DFT results

r2SCAN meta-GGA run on Cu3CdZn2O6 in P3m1 finished: unit-cell parameter a = 3.236 Å, unit-cell parameter c = 16.14 Å, density = 6.009 g/cm³, mean nearest-neighbour (NN) spacing = 1.967 Å
r2SCAN meta-GGA run on Ni2In in Fd-3m finished: unit-cell parameter a = 6.884 Å, density = 9.454 g/cm³, mean nearest-neighbour (NN) spacing = 2.574 Å
r2SCAN+D3(BJ) run on HgGaBr4 in P-1, at 1.5 GPa finished: unit-cell parameter a = 6.518 Å, b-axis length = 6.522 Å, unit-cell parameter c = 9.558 Å, density = 5.706 g/cm³, mean nearest-neighbour (NN) spacing = 2.368 Å, shortest Hg–X distance (X in the first shell) = 2.566 Å
r2SCAN meta-GGA run on wurtzite SiGe in P63mc finished: unit-cell parameter a = 3.903 Å, unit-cell parameter c = 6.452 Å, density = 3.929 g/cm³, mean nearest-neighbour (NN) spacing = 2.396 Å, shortest Ge–X distance (X in the first shell) = 2.396 Å, distance from Ge to its farthest first-shell neighbor = 2.413 Å
r2SCAN meta-GGA run on MgTe in Fm-3m, at 1 GPa finished: unit-cell parameter a = 5.907 Å, density = 4.896 g/cm³, mean nearest-neighbour (NN) spacing = 2.953 Å, shortest Mg–X distance (X in the first shell) = 2.953 Å, distance from Mg to its farthest first-shell neighbor = 2.953 Å, dilatation ΔV/V = -1.873 % [measured: MgTe (phase not stated) at ambient pressure: density = 3.86 g/cm³]
r2SCAN meta-GGA run on Sr2Fe2OS2Cl2 in I4/mmm, +2% strain applied along the [001] axis finished: unit-cell parameter a = 4.223 Å, unit-cell parameter c = 19.81 Å, density = 4.117 g/cm³, mean nearest-neighbour (NN) spacing = 2.574 Å, shortest S–X distance (X in the first shell) = 2.670 Å, distance from S to its farthest first-shell neighbor = 2.670 Å
r2SCAN+D3(BJ) run on InGaS2Se in Cmc2_1, -2.25% strain applied along the [010] axis finished: unit-cell parameter a = 3.862 Å, b-axis length = 19.09 Å, unit-cell parameter c = 6.222 Å, density = 4.743 g/cm³, mean nearest-neighbour (NN) spacing = 2.352 Å, shortest S–X distance (X in the first shell) = 2.230 Å
r2SCAN meta-GGA run on In4Al3P4Sb3 in R3m finished: unit-cell parameter a = 4.250 Å, unit-cell parameter c = 73.01 Å, density = 4.490 g/cm³, mean nearest-neighbour (NN) spacing = 2.525 Å
r2SCAN meta-GGA run on wurtzite CdTe in P6_3mc, biaxial ε∥ = +0.75%, (11-20) plane finished: unit-cell parameter a = 4.650 Å, unit-cell parameter c = 7.654 Å, density = 5.604 g/cm³, mean nearest-neighbour (NN) spacing = 2.844 Å, shortest Cd–X distance (X in the first shell) = 2.844 Å, distance from Cd to its farthest first-shell neighbor = 2.855 Å [measured: unstrained CdTe (wurtzite, P63mc): a = 4.57, c = 7.47 Å (298 K), density = 5.9 g/cm³ (300 K)]
r2SCAN meta-GGA run on Nb4VCrC2N4 in Cm, biaxial ε∥ = -1.5%, (100) plane finished: unit-cell parameter a = 5.895 Å, b-axis length = 5.503 Å, unit-cell parameter c = 7.551 Å, density = 7.652 g/cm³, mean nearest-neighbour (NN) spacing = 2.134 Å, shortest Cr–X distance (X in the first shell) = 2.054 Å
r2SCAN meta-GGA run on SrCo2Ge2 in I4/mmm finished: unit-cell parameter a = 3.988 Å, unit-cell parameter c = 10.98 Å, density = 6.674 g/cm³, mean nearest-neighbour (NN) spacing = 2.497 Å [measured: a = 4.075, c = 10.681 Å (polycrystal, powder X-ray diffraction)]
r2SCAN meta-GGA run on MoNi5 in Cmmm finished: unit-cell parameter a = 3.566 Å, b-axis length = 10.54 Å, unit-cell parameter c = 3.577 Å, density = 9.621 g/cm³, mean nearest-neighbour (NN) spacing = 2.483 Å, shortest Mo–X distance (X in the first shell) = 2.483 Å